First-principles data

monoclinic Bi2O2(SO4) (C2/c) by the RPA on the bulk modulus (on r2SCAN's orbitals) → B_RPA 110.6 GPa
tetragonal MnPd (P4/mmm) by revTPSS → magnetic moment per atom 0.00 μB per atom
monoclinic TiV2C3 (C2/m) by r²SCAN → shear modulus 220 GPa, Young's modulus (Y) 531 GPa
hP12-tungsten diboride by the RPA on the bulk modulus (on r2SCAN's orbitals) → B_RPA 329 GPa [lab value: bulk modulus 349 GPa (powder, ultrasonic)]
β-manganese monoboride by r²SCAN → shear modulus 194 GPa, Young's modulus (Y) 471 GPa
monoclinic Co2Ni5 (C2/c) by r2SCAN+DMFT at 600 K with a fixed double counting, paramagnetic → E_g (DMFT, paramagnetic) 0.0 eV, largest equal-time local moment along one axis in DMFT 1.63 μB, largest long-time local moment (z component, paramagnetic DMFT) 0.96 μB
magnesium oxide by AFQMC on cohesion (with the RPA's size correction) → auxiliary-field QMC cohesive energy E_coh 5.18 eV atom⁻¹, ratio of the correlation contribution to the total cohesive energy 30.1 % [lab value: cohesive energy 998.5 kJ/mol (standard enthalpy of atomization)]
CaGa2Se2S2 (R-3m) by r2SCAN+rVV10 → V/N 24.3 Å³/atom
orthorhombic HfWSi (102) (Pnma) by r²SCAN → specific surface energy 2.82 J/m²
cubic Zr2ReIn (Fm-3m) by r²SCAN → shear modulus 51 GPa, Young's modulus (Y) 137 GPa
Mn5Ga6 (C2/m) by r²SCAN → magnetic moment per atom 0.00 μB per atom
LuFe4B (P6/mmm) by r²SCAN → maximum atomic magnetic moment μ_max 2.77 μB, saturation magnetic polarisation J_s 1.28 T, Fermi-level spin polarization magnitude 6 %, energy advantage of parallel spin alignment over the best alternative arrangement 26 meV per magnetic atom [lab value: saturation moment per atom 0.87 μB (CeCo4B type, 4.2 K)]
monoclinic Mn3Ga4 (C2/m) by r²SCAN (remark: the magnetic order is undecided) → maximum atomic magnetic moment μ_max 3.47 μB, saturation magnetic polarisation J_s 0.00 T, Fermi-level spin polarization magnitude 0.00 %
monoclinic strontium pyrotantalate (P2_1/c) by HSE → calculated min. direct gap 4.53 eV [lab value: Sr2Ta2O7 (Cmcm): band gap 4.6 eV (powder)]
tetragonal Ag2CdGeTe4 (I-4) by r2SCAN+rVV10 → shear modulus 14 GPa, Young's modulus (Y) 37 GPa
tetragonal Fe3Co (211) (P4/mmm) by r²SCAN → work function φ 4.34 eV
orthorhombic Cr3Ir7 (Amm2) by r²SCAN → bulk modulus K 284 GPa
tetragonal Sr2OTe (P4/nmm) by diffusion Monte Carlo on cohesion (with LDA's fixed nodes, against r2SCAN+rVV10) → ΔE_coh (DMC − DFT) -0.27 eV atom⁻¹
BaAg2Al3 (P6/mmm) by r²SCAN → magnetic moment per atom 0.00 μB per atom
tetragonal YMn2GeSi (I4mm) by r2SCAN+DMFT at 600 K with a fixed double counting → smaller of the magnetic-ion shares of the valence and conduction band edge states in DMFT, taken as 0 when no gap exists or a wide band sets it 0.00 %
L10 MnIr (101) by r²SCAN → work function φ 4.90 eV
cubic Ag3NbTe4 (P-43m) by r2SCAN+rVV10 → relative mass taken up as O2 in the first step 1.3 %
rhombohedral AgRhS2 (R3m) by HSE → calculated band gap 1.60 eV
Ba6Au3In (P21/m) by r²SCAN → V/N 43.3 Å³/atom
monoclinic TaWO5 (C2/c) by r2SCAN+U → shear modulus 106 GPa, Young's modulus (Y) 275 GPa
half-Heusler TiPdSn (111) by r²SCAN → specific surface energy 1.63 J/m²
monoclinic magnesium tetraphosphide (110) (P2_1/c) by r²SCAN → specific surface energy 0.84 J/m²
triclinic NaRaP3O9·3H2O (P-1) by r2SCAN0 → calculated band gap 8.28 eV
double perovskite Nd2NiMnO6 by r2SCAN+U → volumetric mass density 7.23 g cm⁻³, energy relative to competing phases -49 meV atom⁻¹
tetragonal CaSnN2 (P-4m2), spin-unpolarized by r²SCAN → E_form -0.45 eV atom⁻¹
monoclinic CePd2Sn2 (P2_1/m) by r²SCAN → volumetric mass density 8.72 g cm⁻³, energy relative to competing phases -9 meV atom⁻¹, E_coh 4.54 eV atom⁻¹, electronic density of states at the Fermi level N(E_F) 0.58 per eV per atom
orthorhombic Fe13Pt3 (031) (Amm2) by r²SCAN → specific surface energy 2.39 J/m²